[LDA] orthorhombic CrSb2 (Fdd2), (010)-plane biaxial strain: +3%: net spin moment = 0.0 μB per atom; vs experimental value: unstrained CrSb2 (I4/mcm): saturation moment per atom 0.4 μB (saturation moment)
[PBE+D3(BJ)] rhombohedral Sb2Te3 (R-3m), (0001)-plane biaxial strain: -3%: energy difference ΔE with respect to the unstrained lattice = 13.17 meV atom⁻¹, mean in-plane normal stress in the tension-positive convention = -2.197 GPa
[GGA-PBE] Hf2ZrGeO8 (C2/m): formation energy per atom = -2.8 eV per atom
[HSE] rhombohedral Sb2S3 (R-3m), (0001)-plane biaxial strain: -0.75%: calculated minimum direct band gap = 0.595 eV; vs experimental value: unstrained Sb2S3 (Pnma): smallest direct gap 1.72 eV (single crystal, direct, optical absorption)